DFT results

VH4O2Br2 [C2/m, monoclinic] by rMS-RPBEl (remark: not the ground state) => formation energy from the elements -0.93 eV per atom
CaGa2SiN4 [I-42m] by SevenNet-l3i5 (machine-learned potential) => formation energy from the elements -0.80 eV per atom
hexagonal-diamond germanium, [0001]–[11-20] shear strain: +1.5% by GFN1-xTB (tight binding) => E(ε) − E(0) 0.476 meV per atom, shearing stress 0.417 GPa
Cd6ZrO8 [Fm-3m] by HSE06 => calculated smallest valence-to-conduction band gap at the same k-point 1.581 eV, hole conductivity effective mass (directional harmonic mean) 0.804 m₀
Ir-Au compound Ir2Au [I4/mmm, tetragonal] by HSE06 => calculated bandgap energy 0.00 eV
CaRh2GaSi (calcium rhodium gallium silicide) [I4mm, tetragonal], 5 GPa by PBEsol+DMFT => calculated bandgap energy 0.00 eV
cubic Laves phase TaCr2, +2.25% (111) biaxial strain, out-of-plane dimension fixed by r2SCAN (remark: without LO-TO splitting) => highest-frequency Γ mode without LO–TO splitting 382 cm⁻¹
Hf3TaN3 (hafnium tantalum nitride) [R3m, rhombohedral], constrained to the Hf3ZrN3 lattice by SevenNet-0 (machine-learned potential) => lowest q = 0 optical phonon frequency ν_opt (minus sign if imaginary) 48.94 cm⁻¹
Mg-Sc-Cu-Ag compound MgScCu3Ag [R3m, rhombohedral] by r2SCAN+D3(BJ)-ATM+SOC => V/N 15.3 Å³ per atom
YZrSnC (yttrium zirconium tin carbide) [P-6m2, hexagonal] by r2SCAN => V/N 20.0 Å³ per atom
CuZr2Sb3 [P-4m2] by LAK => N(E) within ~0.2 eV of EF 0.456 states/eV per atom
Zr-Ni-Sn compound Zr2Ni2Sn [Cmmm, orthorhombic], +1.5% (010) biaxial strain, out-of-plane dimension fixed by r2SCAN => average nearest-neighbour interatomic distance 2.582 Å, minimum first-shell coordination distance d_min of Ni 2.468 Å, first-shell Ni bond distance (max.) 2.741 Å
Hf-Au compound Hf3Au [Pm-3n, cubic] by PET-OMat-S (machine-learned potential) (remark: without LO-TO splitting) => highest-frequency Γ mode without LO–TO splitting 198 cm⁻¹
MgGa4O7 [C2/c], at 3 GPa by r2SCAN => lowest q = 0 optical phonon frequency ν_opt (minus sign if imaginary) 69.71 cm⁻¹, mean clamped-ion dielectric constant 3.211, n_avg (long-wavelength limit, mean over directions) 1.792
MgZn3Se2Te2 [Pm] by r2SCAN => lowest q = 0 optical phonon frequency ν_opt (minus sign if imaginary) 45.43 cm⁻¹
thortveitite-type Sc2Ge2O7 [C2/m], -0.75% biaxial strain in the (100) plane by HSE06 => lowest q = 0 optical phonon frequency ν_opt (minus sign if imaginary) 50.53 cm⁻¹
RbH2I [Pmmn, orthorhombic], constrained to the CsH2I lattice by PBEsol (remark: without LO-TO splitting) => highest-frequency Γ mode without LO–TO splitting 4075 cm⁻¹
CdZn3Ge2O8 [R-3m, rhombohedral] by AM05 => conduction-band effective mass 0.21 m₀
BiSbS3 [Pmn21, orthorhombic] by r2SCAN+D3(BJ) => calculated smallest valence-to-conduction band gap at the same k-point 1.541 eV
MgZn3S3Se [P3m1, trigonal] by optB88-vdW+U => V/N 21.0 Å³ per atom
ordered In0.25Al0.75P [I-42m, tetragonal] by r2SCAN (remark: without LO-TO splitting) => highest-frequency Γ mode without LO–TO splitting 448 cm⁻¹
TiMo7 [P4/mmm], -1% biaxial strain in the (001) plane by LDA => calculated bandgap energy 0.00 eV
ScSb3Se4Te2 [Cm] by MACE-MPA-0+D3(BJ) (machine-learned potential) => V/N 28.0 Å³ per atom
Ni-Cu compound NiCu4 [I4/m, tetragonal] by PBEsol => V/N 11.1 Å³ per atom
ordered Mg0.5Hg0.5Se [P3m1, trigonal] by PBEsol => V/N 27.6 Å³ per atom
GaSnIO6 [P312, trigonal] by BLYP (remark: doubtful) => mean clamped-ion dielectric constant 6.053, n_avg (long-wavelength limit, mean over directions) 2.460
B7NP6 [R3, rhombohedral] by SCAN0 => calculated smallest valence-to-conduction band gap at the same k-point 4.269 eV
cesium tin iodide (CsSnI3) [I4/mcm, tetragonal] by r2SCAN => V/N 47.5 Å³ per atom [measured: CsSnI3 (Pnma): volume = 43.59 Å³/atom (300 K, diffraction)]
LaCuO3 (lanthanum copper oxide) [R-3c, rhombohedral] by r2SCAN+D3(BJ) => N(E) within ~0.2 eV of EF 0.252 states/eV per atom
magnesium germanium phosphide (MgGeP2) [I-42d, tetragonal] by SevenNet-0+D3(BJ) (machine-learned potential) => V/N 21.8 Å³ per atom
TlRbSe [F-43m] by SevenNet-0 (machine-learned potential) => formation energy from the elements -0.77 eV per atom
BaSr2Zr3O9 (barium strontium zirconium oxide) [P4/mmm, tetragonal] by MACE-MPA-0+D3(BJ) (machine-learned potential) => formation energy from the elements -3.44 eV per atom